Simulation summary

Experimentally, Ni2NbSn (Fm-3m) has a Debye temperature of 206 K (Heusler).
Task: estimate the vdW-DF2 result for Heusler Ni2NbSn.
Answer: longitudinal sound velocity 4.50 km s⁻¹, transverse sound velocity v_t 1.74 km s⁻¹ and θ_D 221 K

When Cr2AlC (P63/mmc) is measured, the longitudinal speed of sound is 7550 m/s, or 7.55 km/s (211 MAX phase), the transverse speed of sound is 4770 m/s, or 4.77 km/s (211 MAX phase) and the Debye temperature is 673 K (polycrystal, calorimetric, low-temperature heat capacity).
Q: What does LDA give for 211 MAX phase Cr2AlC?
A: The longitudinal sound velocity is 8.59 km s⁻¹, the transverse sound velocity v_t is 5.19 km s⁻¹ and the θ_D is 779 K.

Measurements on VSi2 (P6422) find a longitudinal speed of sound of 8.76 km/s (by ultrasonic measurement), a transverse speed of sound of 5.535 km/s (ultrasonic) and a Debye temperature of 560 K (calorimetric).
Q: What does vdW-DF3-opt2 give for C40 VSi2 (space group P6422)?
A: The longitudinal sound velocity is 8.96 km s⁻¹, the transverse sound velocity v_t is 5.65 km s⁻¹ and the θ_D is 793 K.

In experiments on EuS (Fm-3m), the Debye temperature is 276 K (NaCl type, from elastic constants).
Q: What does BEEF-vdW give for rock-salt EuS (space group Fm-3m)?
A: The longitudinal sound velocity is 4.03 km s⁻¹, the transverse sound velocity v_t is 2.49 km s⁻¹ and the θ_D is 272 K.

Q: What does rVV10 give for lanthanum cobalt germanide (LaCoGe3) (space group I4mm)?
A: The longitudinal sound velocity is 4.64 km s⁻¹, the transverse sound velocity v_t is 2.62 km s⁻¹ and the θ_D is 322 K.

Experiment gives ZnTe (F-43m) a longitudinal speed of sound of 3.8 km/s (298 K) and a Debye temperature of 220 K.
Q: What does revPBE+D3 give for zinc telluride (ZnTe) (space group F-43m)?
A: The longitudinal sound velocity is 3.73 km s⁻¹, the transverse sound velocity v_t is 1.97 km s⁻¹ and the θ_D is 214 K.

Measurements on Ca (Fm-3m) find a longitudinal speed of sound of 4.39 km/s, a transverse speed of sound of 2210 m/s (fcc (A1), 348 K) and a Debye temperature of 230 K (fcc, low-temperature value).
Task: estimate the r²SCAN+D4 result for fcc Ca (space group Fm-3m).
Answer: longitudinal sound velocity 4.51 km s⁻¹, transverse sound velocity v_t 2.40 km s⁻¹ and θ_D 219 K

In the lab, TiN (Fm-3m) shows a longitudinal speed of sound of 9.4 km/s (Brillouin scattering), a transverse speed of sound of 5.72 km/s (Brillouin scattering) and a Debye temperature of 636 K (B1, calorimetric, computed per mole of metal atoms, not per mole of all atoms, low-temperature specific heat).
Q: What does PBE+D3 give for rock-salt TiN (space group Fm-3m)?
A: The longitudinal sound velocity is 10.1 km s⁻¹, the transverse sound velocity v_t is 6.05 km s⁻¹ and the θ_D is 943 K.

Measurements on RbOs2O6 (Fd-3m) find a Debye temperature of 186 K (β-pyrochlore).
Q: What does PBEsol give for RbOs2O6 β-pyrochlore?
A: The longitudinal sound velocity is 5.95 km s⁻¹, the transverse sound velocity v_t is 3.46 km s⁻¹ and the θ_D is 469 K.

Q: What does r²SCAN+D3 give for DyCuGe (space group P63mc)?
A: The longitudinal sound velocity is 4.51 km s⁻¹, the transverse sound velocity v_t is 2.64 km s⁻¹ and the θ_D is 326 K.

When K4Si23 (Pm-3n) is measured, the Debye temperature is 577 K (type-I clathrate).
Task: estimate the r²SCAN+D4 result for potassium silicide (K4Si23) (space group Pm-3n).
Answer: longitudinal sound velocity 8.15 km s⁻¹, transverse sound velocity v_t 4.96 km s⁻¹ and θ_D 601 K

Measurements on BeO (P63mc) find a longitudinal speed of sound of 11.54 km/s (ceramic, 5.6% voids), a transverse speed of sound of 7.411 km/s (wurtzite, 298 K, Hill average from single-crystal constants, ultrasonic pulse) and a Debye temperature of 1180 K (calorimetric).
Q: What does revPBE+D3 give for bromellite (BeO)?
A: The longitudinal sound velocity is 11.9 km s⁻¹, the transverse sound velocity v_t is 7.23 km s⁻¹ and the θ_D is 1252 K.

In the lab, YCo3B2 (P6/mmm) shows a Debye temperature of 573 K (calorimetric, specific heat).
Q: What does RPBE give for yttrium cobalt boride (YCo3B2) (space group P6/mmm)?
A: The longitudinal sound velocity is 7.04 km s⁻¹, the transverse sound velocity v_t is 4.09 km s⁻¹ and the θ_D is 604 K.

When Hf (P63/mmc) is measured, the longitudinal speed of sound is 3.86 km/s (ultrasonic), the transverse speed of sound is 2000 m/s (hcp) and the Debye temperature is 252 K (compiled low-temperature limit).
Task: estimate the BEEF-vdW result for alpha-Hf.
Answer: longitudinal sound velocity 3.79 km s⁻¹, transverse sound velocity v_t 2.10 km s⁻¹ and θ_D 246 K

Experimentally, NaBr (Fm-3m) has a longitudinal speed of sound of 3.284 km/s (298 K), a transverse speed of sound of 1.912 km/s (rock salt, 300 K, Hill average of single-crystal elastic constants, ultrasonic pulse) and a Debye temperature of 225 K (from elastic constants at 4.2 K).
Task: estimate the PBE+D3 result for NaCl-type NaBr.
Answer: longitudinal sound velocity 3.53 km s⁻¹, transverse sound velocity v_t 2.02 km s⁻¹ and θ_D 223 K

When LaPd2As2 (I4/mmm) is measured, the Debye temperature is 261 K (ThCr2Si2 type, collapsed tetragonal, calorimetric).
Q: What does vdW-DF3-opt2 give for ThCr2Si2-type LaPd2As2?
A: The longitudinal sound velocity is 4.23 km s⁻¹, the transverse sound velocity v_t is 2.03 km s⁻¹ and the θ_D is 252 K.

In experiments on NaF (Fm-3m), the longitudinal speed of sound is 5.663 km/s (NaCl structure, polycrystal, derived from elastic constants and density, VRH average), the transverse speed of sound is 3.33 km/s (isotropic speed) and the Debye temperature is 492 K (cubic, single crystal).
Q: What does optB86b-vdW give for rock-salt NaF?
A: The longitudinal sound velocity is 5.75 km s⁻¹, the transverse sound velocity v_t is 3.44 km s⁻¹ and the θ_D is 485 K.

In the lab, Bi (R-3m) shows a longitudinal speed of sound of 2.18 km/s (polycrystal, 293 K), a transverse speed of sound of 1.1 km/s (293 K, isotropic solid) and a Debye temperature of 120 K (compiled low-temperature limit).
Task: estimate the r²SCAN+rVV10 result for rhombohedral Bi (space group R-3m).
Answer: longitudinal sound velocity 2.43 km s⁻¹, transverse sound velocity v_t 1.33 km s⁻¹ and θ_D 128 K

In the lab, Ti3AlC2 (P63/mmc) shows a longitudinal speed of sound of 8880 m/s, or 8.88 km/s (312 MAX phase), a transverse speed of sound of 5.44 km/s (polycrystal, ultrasonic pulse-echo) and a Debye temperature of 758 K (polycrystal, from elastic constants, ultrasonic pulse-echo).
Q: What does r²SCAN give for titanium aluminum carbide (Ti3AlC2) (space group P6_3/mmc)?
A: The longitudinal sound velocity is 9.08 km s⁻¹, the transverse sound velocity v_t is 5.69 km s⁻¹ and the θ_D is 799 K.

Experiment gives V2CAs (P63/mmc) a Debye temperature of 444 K (211 MAX phase, calorimetric).
Task: estimate the vdW-DF-cx result for V2CAs MAX phase.
Answer: longitudinal sound velocity 7.55 km s⁻¹, transverse sound velocity v_t 4.32 km s⁻¹ and θ_D 625 K

As measured, Sm (R-3m) has a longitudinal speed of sound of 2.89 km/s and a Debye temperature of 169 K (α, 0 K, from elastic constants).
Task: estimate the r²SCAN result for alpha-Sm.
Answer: longitudinal sound velocity 2.94 km s⁻¹ and θ_D 175 K

Measurements on CuFeS2 (I-42d) find a longitudinal speed of sound of 4.72 km/s (tetragonal chalcopyrite, ceramic, 300 K, ultrasonic 5 MHz transducer), a transverse speed of sound of 2.536 km/s (tetragonal chalcopyrite, ceramic, 300 K, ultrasonic 5 MHz transducer) and a Debye temperature of 294 K (chalcopyrite).
Q: What does r²SCAN+D4 give for chalcopyrite CuFeS2?
A: The longitudinal sound velocity is 5.32 km s⁻¹, the transverse sound velocity v_t is 2.48 km s⁻¹ and the θ_D is 317 K.

Measurements on FeS2 (Pa-3) find a longitudinal speed of sound of 8000 m/s (pyrite, average P-wave velocity of mineral), a transverse speed of sound of 5.05 km/s (pyrite) and a Debye temperature of 645 K (pyrite, calorimetric).
Task: estimate the r²SCAN+rVV10 result for pyrite FeS2.
Answer: longitudinal sound velocity 8.40 km s⁻¹, transverse sound velocity v_t 5.40 km s⁻¹ and θ_D 747 K

Experimentally, CoSi2 (Fm-3m) has a Debye temperature of 520 K (calorimetric, low-temperature specific heat).
Task: estimate the PBEsol result for CaF2-type CoSi2.
Answer: longitudinal sound velocity 7.62 km s⁻¹, transverse sound velocity v_t 3.83 km s⁻¹ and θ_D 548 K

Experimentally, CdSnAs2 (I-42d) has a transverse speed of sound of 2.06 km/s and a Debye temperature of 234 K (from data near 4 K, thermal conductivity).
Q: What does LDA give for chalcopyrite CdSnAs2?
A: The longitudinal sound velocity is 4.01 km s⁻¹, the transverse sound velocity v_t is 2.11 km s⁻¹ and the θ_D is 231 K.

Experimentally, NaCl (Fm-3m) has a longitudinal speed of sound of 4.528 km/s (rock salt, 297 K, Hill average from single-crystal constants, resonance), a transverse speed of sound of 2.612 km/s (rock salt, 300 K, Hill average from single-crystal constants, ultrasonic pulse) and a Debye temperature of 321 K (0 K).
Q: What does PBE give for rock-salt NaCl (space group Fm-3m)?
A: The longitudinal sound velocity is 4.51 km s⁻¹, the transverse sound velocity v_t is 2.61 km s⁻¹ and the θ_D is 302 K.

Experimentally, BaIrO3 (3C) has a Debye temperature of 335 K (calorimetric, low-temperature specific heat).
Q: What does revTPSS give for cubic perovskite BaIrO3?
A: The longitudinal sound velocity is 5.42 km s⁻¹, the transverse sound velocity v_t is 2.82 km s⁻¹ and the θ_D is 400 K.

Measurements on Tl (P63/mmc) find a longitudinal speed of sound of 1630 m/s (293 K), a transverse speed of sound of 480 m/s and a Debye temperature of 90 K (calorimetric, fit at T near theta/2).
Task: estimate the SCAN result for α-Tl.
Answer: longitudinal sound velocity 1.87 km s⁻¹, transverse sound velocity v_t 0.664 km s⁻¹ and θ_D 69.4 K

In experiments on FeGa3 (P42/mnm), the Debye temperature is 382 K (single crystal, calorimetric, T^3 term of heat capacity below 3 K).
Q: What does PBE+D3 give for FeGa3 (space group P42/mnm)?
A: The longitudinal sound velocity is 5.45 km s⁻¹, the transverse sound velocity v_t is 3.20 km s⁻¹ and the θ_D is 420 K.

Q: What does revTPSS give for 1T-NiTe2 (space group P-3m1)?
A: The longitudinal sound velocity is 3.42 km s⁻¹, the transverse sound velocity v_t is 1.86 km s⁻¹ and the θ_D is 213 K.

Q: What does RPBE give for neodymium aluminum germanide (NdAlGe) (space group I4_1md)?
A: The longitudinal sound velocity is 4.81 km s⁻¹, the transverse sound velocity v_t is 2.86 km s⁻¹ and the θ_D is 330 K.

Experiment gives Y3Al5O12 (Ia-3d) a longitudinal speed of sound of 8.6 km/s (garnet, single crystal), a transverse speed of sound of 4.95 km/s (Voigt-Reuss-Hill average of measured elastic constants) and a Debye temperature of 754 K (cubic, single crystal).
Q: What does r²SCAN+D4 give for YAG (Y3Al5O12) (space group Ia-3d)?
A: The longitudinal sound velocity is 8.65 km s⁻¹, the transverse sound velocity v_t is 5.00 km s⁻¹ and the θ_D is 749 K.